Calculated properties

Within PW91, AgInOS (space group P3m1) (P = 4 GPa) is found to have a DOS within ~0.2 eV of EF of 0.419 states/eV per atom and a ⟨vF⟩ of 2.696 10⁵ m/s.

AgBiO₂ (space group R3̄m) was studied in PBE (remark: doubtful: it includes the strain energy of another functional's geometry), where its formation energy equals -0.7 eV/atom.

Within revTPSS, ZrAl (space group P4/mmm) (uniaxial strain ∥ [001]: +1.6%, transverse dimensions constant) is found to have a DOS within ~0.2 eV of EF of 0.747 states/eV per atom, a ⟨vF⟩ of 4.887 10⁵ m/s, a strain energy per atom of 2.426 meV/atom and an applied uniaxial stress (σ > 0 for tension) of 2.415 GPa.

TiIrSi₂ (space group P2₁/m) (uniaxial [001] strain of +0.75%) was studied in PBEsol, where its DOS within ~0.2 eV of EF equals 0.552 states/eV per atom, its strain energy per atom equals 0.382 meV/atom and its applied uniaxial stress (σ > 0 for tension) equals 1.045 GPa.

LiMg₂Pt (space group Fm3̄m) was studied in PBE (remark: without LO-TO splitting), where its maximum zone-center phonon frequency (no LO-TO splitting) equals 377 1/cm.

Li₂SnN₂ (space group P3̄m1) was studied in LDA, where its calculated bandgap energy equals 1.8 eV.

Within LDA, rock-salt silver bromide (space group Fm3̄m) (remark: without LO-TO splitting) is found to have a maximum zone-center phonon frequency (no LO-TO splitting) of 97 1/cm. Experimentally, it has a highest zone-centre phonon of 79 cm⁻¹ (290 K, far-infrared reflection).

Within r²SCAN, marcasite-type osmium diphosphide (uniaxial [100] strain of +2%) (remark: doubtful) is found to have an ε∞ (isotropic average) of 16.22 and a static refractive index n(0) averaged over directions of 4.027.

Within PBE+D3(BJ), Sn₂CuO₃ (space group Cmm2) is found to have a cell volume per atom of 17 Å^3/atom.

cinnabar mercury telluride (space group P3₁21) (P = 3 GPa) was studied in HSE06, where its calculated bandgap energy equals 0.5 eV. As measured, HgTe (zincblende, F-43m) at ambient pressure has a band gap of 0.0 eV (298 K, zero-gap, direct).

pyrite-type CdSe2 (space group Pa-3) was studied in LDA, where its calculated bandgap energy equals 0.5 eV.

2H-CuInO2 (space group P63/mmc) was studied in PBEsol+U, where its calculated smallest valence-to-conduction band gap at the same k-point equals 1.230 eV.